[r²SCAN] Ag₄Sc₅Zn in P4/mmm, tetragonal, (110) facet, 7.2 Å slab: theoretical band gap = 0.00 eV
[r²SCAN] Sr2Mg4InGa3 in P-4m2, neutral In-on-Ga antisite (4-fold site), 30-atom cell: mean outward shift of the defect site's first shell of neighbours = 0.114 Å, largest shift of a host atom = 0.121 Å
[PBEsol] Cd₂Pb₃S₈Sn₃ in Pmm2, orthorhombic: energy of mixing from Pb5Sn3S8 and Cd5Sn3S8 in the Pmm2 structure = 18.12 meV/atom
[r²SCAN] InGaP2 in R3m, neutral P vacancy (site 7 of 8), 48-atom cell, from the pure elements: defect formation energy = 3.48 eV
[PBEsol] L12 NbRh₃, Si_Rh, dopant: Si, 16.7%: mean distance from the doped site to its 12 nearest neighbours = 2.719 Å, change in volume per atom = -0.084 %
[HSE06] BaCr₂O₈Zn in R-3, rhombohedral, Zn_Cr×, 36 atoms/cell (remark: doubtful: a label or description may not fit the structure that was computed): mean outward shift of the defect site's first shell of neighbours = 0.191 Å
[r²SCAN] AgF₆Pd in P-1, triclinic, Cl_F (site 1 of 6), 1 of 36 replaced: substitution energy = 1.22 eV
[PBEsol] Br₂CaH₂O₂Pb in Cm, monoclinic, (010) facet, 9.7 Å slab (remark: doubtful: the cell isn't fully relaxed): electron affinity = 2.73 eV
[r²SCAN] perovskite CrInO₃ (remark: not the ground state): largest spin moment on one atom = 2.568 μB; vs measured: ordered moment 2.5 μB (for Cr, 1.5 K, neutron powder diffraction)
[PBEsol] InBi (indium bismuthide) in P6₃mc, hexagonal, (11-20) facet, 4.7 Å slab: surface energy = 0.27 J/m2
[r²SCAN] F₆MoNa in Fm-3m, cubic, (001) facet, 4.2 Å slab: net moment = 0.12 μB/atom
[PBEsol] Cs₃Li₂RbSb₂ in Pm, monoclinic (remark: doubtful): hole mass (harmonic mean over directions) = 3.349 m_e